rev-vdW-DF2 predicts that Sn2Ge2SSe2Te (Pm, monoclinic) (under 3 GPa pressure) has a longest distance from Se to its first shell of neighbours of 2.798 Å and a change in volume of -7.782 %.
DFT (PBE) predicts that MgSiN2 (P3m1, trigonal) has a bulk modulus of 150 GPa. In the lab, MgSiN2 (Pna21) shows a bulk modulus of 184 GPa (powder).
rigid-ion Morse (force field) predicts that Zn2SiO4-II (+0.75% equibiaxial strain in (001)) has an energy relative to the unstrained cell of 0.400 meV/atom and a mean in-plane stress, positive in tension of 0.789 GPa.
DFT (PBEsol) gives Hg2Nb2O7 (Fd-3m) (+1% biaxial strain in the (001) plane, other dimensions held) a lowest optical phonon at the zone centre (negative if imaginary) of -120.5 cm⁻¹.
r²SCAN+rVV10 predicts that ordered GaAs0.5Sb0.5 (R3m, rhombohedral) (uniaxially strained by +3% along [0001]) has a density of states within about 0.2 eV of the Fermi level of 0.017 states/eV per atom.
DFT (r2SCAN) predicts that Ni2MoIrSi4 (Pm, monoclinic) (remark: doubtful: it includes the strain energy of another functional's geometry) has an energy of formation of -0.40 eV/atom.
PBE+U predicts that Mn3Lu4O12 (I4/mmm, tetragonal) has a largest spin moment on one atom of 3.030 μB.
DFT-LDA predicts that CdHf (P4/nmm, tetragonal) (constrained to the TiCd lattice) has a density of states within about 0.2 eV of the Fermi level of 0.483 states/eV per atom and a mean Fermi velocity of 5.268 10⁵ m/s.
PBE+D3(BJ) predicts that Nb2S2TeSe (R3m) (-1.5% biaxial strain in the (0001) plane) has a density of states within about 0.4 eV of the Fermi level of 0.783 states/eV per atom and a mean in-plane stress, positive in tension of -3.291 GPa.
PBE+D3(BJ) predicts that Sn3S5Se (P3m1, trigonal) ((0001) plane strained biaxially by -2.25%, remaining dimensions unchanged) has a mean distance to the nearest neighbour of 2.577 Å, a shortest distance from S to its first shell of neighbours of 2.565 Å and a longest distance from S to its first shell of neighbours of 2.569 Å.
DFT (PBE) predicts that PtGe (F-43m, cubic) (constrained to the SnGe lattice) (remark: without LO-TO splitting) has a top optical phonon of 112 cm-1.
PW91 predicts that AlBiO3 (R3m, rhombohedral) (uniaxially strained by +1.5% along [11-20]) has a volume of 11.6 Å³/atom.